Computed values

DFT-r2SCAN gives substitutional tantalum on the tungsten site (site 5 of 5) in monoclinic CuIr₅MoW₅ (space group Pm) (sublattice concentration 1/10) a lattice parameter along the a axis of 5.556 angstrom, a b-axis length of 4.450 angstrom, a c lattice constant of 7.314 angstrom, a mean distance between the dopant and its 12 nearest neighbours of 2.767 angstrom and a change in average atomic volume of 0.596 %.
r2SCAN+D3(BJ) gives NbCl2BrI (space group Immm) a lattice parameter along the a axis of 7.356 angstrom, a b-axis length of 8.125 angstrom and a c lattice constant of 9.648 angstrom.
DFT-r2SCAN gives substitutional gallium on the germanium site in tetragonal BeGeSb₂ (space group I-42d) (sublattice concentration 1/10) a lattice parameter along the a axis of 5.867 angstrom, a c lattice constant of 11.77 angstrom, a mean distance between the dopant and its 4 nearest neighbours of 2.633 angstrom and a change in average atomic volume of -0.201 %.
DFT-r2SCAN gives substitutional titanium on the platinum site in 1T-platinum ditelluride (11.1% Ti-doped) a lattice parameter along the a axis of 3.998 angstrom, a c lattice constant of 5.852 angstrom, a mean distance between the dopant and its 6 nearest neighbours of 2.772 angstrom and a change in average atomic volume of 3.821 %.
DFT-r2SCAN gives PdPt3Ge2 (space group Pmc21) a lattice parameter along the a axis of 3.733 angstrom, a b-axis length of 7.579 angstrom and a c lattice constant of 6.592 angstrom.
DFT-r2SCAN gives NiAlS2 (space group I-42d) a lattice parameter along the a axis of 5.261 angstrom and a c lattice constant of 10.24 angstrom.
DFT-r2SCAN predicts that cubic CaLi₂Ge (space group Fm-3m) has a lattice parameter along the a axis of 6.589 angstrom, a density of 2.939 g cm⁻³, a mean nearest-neighbour distance of 2.853 angstrom and a shortest nearest-neighbor distance of 2.853 angstrom.
In experiments on NbS3 (P-1), a = 4.963, b = 6.73, c = 9.144 Å (single crystal, single-crystal X-ray diffraction, on the paper's own axes) and the density is 4.143 g/cm³ (distorted ZrSe3 type). HSE06+D3 gives triclinic niobium trisulfide a lattice parameter along the a axis of 4.949 angstrom, a b-axis length of 6.688 angstrom, a c lattice constant of 9.268 angstrom, a density of 4.124 g cm⁻³, a mean nearest-neighbour distance of 2.229 angstrom and an average spacing between adjacent layers of 9.202 angstrom.